DFT results

PtHg4Cu3 (#47) was studied in r2SCAN-L, where its density of electronic states g(E) within roughly 0.2 eV on either side of the Fermi level equals 0.294 states/eV per atom.
Within PET-OMat-S (machine-learned potential), Fe4Pt3Co (C2/m) is found to have a bulk elastic modulus of 156 GPa.
Ag2VPO6 (#12) (-1% (100) biaxial strain) was studied in RS-DDH, where its calculated smallest direct gap equals 3.853 eV.
CoCuInSb (#10) was studied in DFT (r2SCAN), where its mean atomic volume equals 17.6 Å³/atom.
Within hybrid DFT (HSE06), Cu2CoAl4 (#123) is found to have a bulk elastic modulus of 128 GPa.
Within DFT (PBEsol), rhombohedral Cr2Se3 (-2% (0001) biaxial strain) is found to have a magnetization M of 1.20 μB per atom.
Within TM, Mn3Pt (#223) is found to have a density of electronic states g(E) within roughly 0.2 eV on either side of the Fermi level of 1.688 states/eV per atom, a spin polarization P close to the Fermi level of 70.46 % and a maximum local spin moment of 2.301 μ_B. In the lab, Mn3Pt (Pm-3m) shows an ordered moment of 3 μB (for Mn, 77 K, neutron powder diffraction).
CdGeS2 (#123) was studied in DFT (r2SCAN), where its mass density equals 5.172 g/cc, its mean nearest-neighbour (NN) spacing equals 2.713 Å, its unit-cell edge length a equals 3.840 Å, its unit-cell edge length c equals 5.425 Å and its avg. NN distance at the Cd site (6 neighbors) equals 2.714 Å.
Within DFT (PBEsol), Ba2ZnF6 (I4/mmm) (-2% biaxial strain in the (110) plane) is found to have an electron effective mass m* of 0.56 m0.
Within DFT (PBEsol), chalcopyrite CuGaS2 (I-42d) (-2% uniaxial strain along [110]) is found to have a calculated bandgap of 0.76 eV. Experiment gives unstrained CuGaS2 (I-42d) a band gap of 2.4 eV.
cubic double perovskite Sr2AlSbO6 was studied in DFT (PBEsol), where its minimum optical phonon frequency ω_min at the Γ point (imaginary modes negative) equals -93.52 cm-1, its orientationally averaged electronic relative permittivity ε_r,∞ equals 3.982, its n_avg (long-wavelength limit, mean over directions) equals 1.996 and its refractive index difference n_e − n_o equals 0.000.
Y6AsBi3Sb2 (#5) (uniaxial [100] strain of +3%, laterally clamped) was studied in DFT (r2SCAN), where its mean nearest-neighbour (NN) spacing equals 3.061 Å, its shortest Sb–X distance (X in the first shell) equals 3.101 Å and its longest center-to-vertex distance in the Sb coordination polyhedron equals 3.182 Å.
Cu3Co4Ni5 (#25) (at a pressure of 15 GPa) was studied in AM05, where its magnetization M equals 0.75 μB per atom.
MoCo3Si5 (I-4m2) was studied in DFT (PBEsol), where its mean atomic volume equals 13.0 Å³/atom.
Within r2SCAN+D3(BJ), C16H8Br8GaS4Se8 (#15) (-1% [001] uniaxial strain) is found to have a unit-cell edge length a of 38.42 Å, a b of 7.160 Å, a unit-cell edge length c of 12.91 Å, a mass density of 3.303 g/cc, a mean nearest-neighbour (NN) spacing of 1.565 Å and a shortest C–X distance (X in the first shell) of 1.089 Å. Experiment gives C16H8Br8GaS4Se8 (C2/c) a = 38.506, b = 7.214, c = 13.084 Å (293 K, X-ray diffraction, on the paper's own axes).
Within HSEsol, Si3GeC2 (Cmc21) is found to have a calculated bandgap of 1.80 eV.
zinc-blende GaSb (#216) was studied in DFT-LDA (remark: doubtful: it includes the strain energy of another functional's geometry), where its relative energy vs. the wurtzite polymorph equals -12.01 meV per atom.
Ti3Ga (#63) was studied in hybrid DFT (HSE06), where its formation enthalpy equals -0.34 eV/atom.
Within PET-OMat-S (machine-learned potential), Fe5CoPd2Ni2 (#123) (+2% (001) biaxial strain) is found to have an E_strained − E_unstrained of 3.984 meV per atom and an avg. in-plane stress (+ = tension) of 2.541 GPa.
C28H26Si2 (#2) was studied in GLLB-SC (remark: doubtful), where its hole effective mass (harmonic mean over directions) equals 3.449 m0.
PdSn3 (#64) (-0.5% (001) biaxial strain) was studied in DFT (r2SCAN), where its unit-cell edge length a equals 17.24 Å, its b equals 6.477 Å, its unit-cell edge length c equals 6.558 Å, its mass density equals 8.393 g/cc, its mean nearest-neighbour (NN) spacing equals 2.817 Å and its shortest Pd–X distance (X in the first shell) equals 2.806 Å. In experiments on PdSn3 (Cmce), a = 17.147, b = 6.458, c = 6.488 Å (diffraction, on the paper's own axes).
Within DFT-LDA, In3BP3As (#38) (remark: doubtful: it includes the strain energy of another functional's geometry) is found to have a formation enthalpy of 0.06 eV/atom.
SrGa2P2 (#194) was studied in DFT (PBEsol), where its bulk elastic modulus equals 66 GPa.
TiNbMoCu (Pmmm) (+1.5% biaxial strain in the (001) plane) was studied in vdW-DF2, where its density of electronic states g(E) within roughly 0.4 eV on either side of the Fermi level equals 0.980 states/eV per atom, its E_strained − E_unstrained equals 4.427 meV per atom and its avg. in-plane stress (+ = tension) equals 2.926 GPa.
Within DFT (PBEsol), ZrFe5B2 (#71) is found to have a calculated bandgap of 0.00 eV.
CrV2S6 (#12) was studied in r2SCAN+D3(BJ), where its calculated bandgap equals 0.00 eV.
Within hybrid DFT (HSE06), Ti3HfCN3 (#123) (uniaxial [110] strain of +4.5%, laterally clamped) is found to have a calculated bandgap of 0.00 eV.
Hf7P3 (#186) was studied in DFT (PBEsol), where its density of electronic states g(E) within roughly 0.4 eV on either side of the Fermi level equals 0.804 states/eV per atom.
Ti2Pd2GaSb (#40) was studied in hybrid DFT (HSE06), where its mass density equals 7.541 g/cc, its mean nearest-neighbour (NN) spacing equals 2.564 Å, its unit-cell edge length a equals 8.532 Å, its b equals 8.555 Å and its unit-cell edge length c equals 12.07 Å.
Within HSE06+D3, C8H12S4 (P-1) (at 4.5 GPa) is found to have a calculated smallest direct gap of 2.579 eV.
InYTe2 (#66) was studied in DFT (PBEsol), where its density of electronic states g(E) within roughly 0.2 eV on either side of the Fermi level equals 0.457 states/eV per atom.
Within SevenNet-0 (machine-learned potential), ramsdellite TiO2 (under biaxial strain of +2% in the (100) plane, other dimensions fixed) is found to have an E_strained − E_unstrained of 6.547 meV per atom and an avg. in-plane stress (+ = tension) of 4.301 GPa.